- CsNaSn2O3 (space group C2): r²SCAN volume 24.5 Å³/atom
- CoAuIn3 (space group P3m1), at 3 GPa: MS2 volume 18.6 Å³/atom
- Sr₃BPO₃ (space group P6₃/mmc): r2SCAN+D3(BJ) volume 18.8 Å³/atom [expt.: volume = 19.02 Å³/atom (diffraction)]
- In₄PTe₃ (space group Pm3̄m): LDA volume 26.4 Å³/atom
- InGaSSe (space group Cm), -1.5% biaxial strain in the (001) plane: MACE-MPA-0+D3(BJ) (machine-learned potential) volume 24.0 Å³/atom
- Cd₃HgZn₃Te₇ (space group R3m): PET-MAD-S 1.6 (machine-learned potential) volume 32.3 Å³/atom
- L10 PdCd: HSE03+SOC volume 17.1 Å³/atom [expt.: volume = 16.64 Å³/atom (diffraction)]
- TaPd₂Ni (space group P4/mmm): r2SCAN+rVV10 volume 14.2 Å³/atom
- InSbTe₂ (space group P4/mmm): PBEsol+D3(BJ) volume 28.5 Å³/atom
- tetragonal scheelite BiVO4 (space group I41/a): SG4 volume 12.6 Å³/atom [expt.: BiVO4 (Pbcn): volume = 13.51 Å³/atom (diffraction)]
- Mg₂ZnCdSe₄ (space group Cm), (010) biaxial strain, ε = +1%: PBEsol volume 25.9 Å³/atom
- Ga₂Se₂S (space group Cm), (100) biaxial strain, ε = -4.5%: r2SCAN+D3(BJ) (remark: doubtful) volume 21.3 Å³/atom
- Sc2AuGa3 (space group P3m1): LDA volume 17.4 Å³/atom
- Hf2TiAu9 (space group P-3m1): r²SCAN volume 18.2 Å³/atom
- GeP (space group R3̄m): PBEsol+D3(BJ) volume 20.1 Å³/atom [expt.: GeP (C2/m): volume = 20.75 Å³/atom (90 K, diffraction)]
- ScTeSe (space group Cm): MS-B86bl volume 28.8 Å³/atom
- BaBe₂PAs (space group I4mm): PBEsol volume 18.3 Å³/atom
- Li₅HF₄ (space group R3̄m), (0001) biaxial strain, ε = +3%: PBEsol volume 8.5 Å³/atom
- CaMo2O5 (space group P21/m), +1.5% biaxial strain in the (100) plane: PET-MAD-S 1.6 (machine-learned potential) volume 13.1 Å³/atom
- LiBiW₂O₈ (space group I4̄): r²SCAN volume 12.8 Å³/atom
- InN (space group F4̄3m), (110) biaxial strain, ε = -3%: GFN1-xTB (tight binding) volume 16.8 Å³/atom [expt.: unstrained InN (P63mc): volume = 15.39 Å³/atom (diffraction)]
- half-Heusler TiCoAs (space group F-43m), at 8 GPa: PET-OMat-S+D3(BJ) (machine-learned potential) volume 13.6 Å³/atom
- Hf₂MoTl (space group Cmmm): HSE03 volume 20.3 Å³/atom
- VZr₂CN₂ (space group Imm2): TM volume 11.2 Å³/atom